Computed values

formula, space group, system, theory, remark, result, experiment
ScZrRuCo, F-43m, cell parameters taken from ScZrRuIr, PET-OMat-S (machine-learned potential), -, minimum optical phonon frequency ω_min at the Γ point (imaginary modes negative) 154.7 1/cm, -
Zr3TeSe2, R32, -, r2SCAN, -, highest zone-center phonon frequency of the computed cell 241.8 1/cm; ZrTe–ZrSe mixing energy (P-6m2 endmembers as reference) 48.28 meV atom⁻¹, -
Al4AsP3, Pmm2, -, MACE-MPA-0 (machine-learned potential), -, average volume per atom 21 Å³/atom, -
Hf3W2, R-3m, -, PET-OMAD-S (machine-learned potential), -, average volume per atom 19 Å³/atom, -
K2TeS2, Cmc21, -, LDA, doubtful: it includes the strain energy of another functional's geometry, E_f -0.9 eV/atom, -
sulfur, Cmme, at a pressure of 4 GPa, LDA, -, theoretical min. direct gap 0.441 eV, -
ordered PtGeTe0.5S0.5, P2_1, -, PBEsol, -, E_f -0.5 eV/atom, -
Ba3Ti2S7, I4/mmm, on the lattice of Ba3Hf2S7, optB88-vdW, -, density of states within about 0.4 eV of the Fermi energy 0.260 states/eV per atom, -
RuGa2, Fddd, -, PET-OMat-S (machine-learned potential), without LO-TO splitting, ω_max(Γ) 276 1/cm, -
Sr5MgO6, C2/m, -, HSE06, -, theoretical min. direct gap 5.036 eV, -
Li2Nb2Se3S, P3m1, -, MS2, -, CBM effective mass 0.55 m_0, -
Ge2Si3, R3m, -, HSEsol, -, average volume per atom 21 Å³/atom, -
YSc4GaN6, Pmmm, -, HSE06, -, average volume per atom 12 Å³/atom, -
HgCd2S2Te, P3m1, -, HISS, -, CBM effective mass 0.11 m_0, -
MgAgInTe3, Cm, -, HSE03, doubtful, reciprocal of the direction-averaged inverse hole effective mass 0.622 m_0, -
tetragonal tungsten trioxide, P4/ncc, uniaxial [110] strain of +1.5%, PET-OMAD-S (machine-learned potential), -, average volume per atom 14 Å³/atom, unstrained WO3 (P4/ncc): volume = 13.74 Å³/atom (diffraction)
Cu2GeS2Se, Imm2, -, r2SCAN+D3(BJ)-ATM, -, density of states within about 0.2 eV of the Fermi energy 0.035 states/eV per atom, -
AuCuF6, R-3, under +1.5% shear between [0001] and [11-20], r2SCAN, without LO-TO splitting, ω_max(Γ) 561 1/cm, -
Ba4BiAsO8, Cmmm, uniaxial [100] strain of -0.75%, HSE06, -, longest Bi bond length in the first coordination shell 2.306 Å; mean ε_trans 0.238 %, -
nitrous oxide, Pnma, at a pressure of 2 GPa, r2SCAN+D3(BJ), -, average volume per atom 13 Å³/atom, -
W2CrS4Se2, P3m1, -, optB88-vdW, -, CBM effective mass 1.51 m_0, -
MgHe2TiF6, Fm-3m, -, r2SCAN+D3(BJ), without LO-TO splitting, ω_max(Γ) 679 1/cm, -
LaNi4Zn, Cmmm, -, PBEsol, -, minimum optical phonon frequency ω_min at the Γ point (imaginary modes negative) 90.47 1/cm, -
Bi2Te3-type In2Te3, R-3m, -, optB88-vdW, without LO-TO splitting, ω_max(Γ) 139 1/cm, -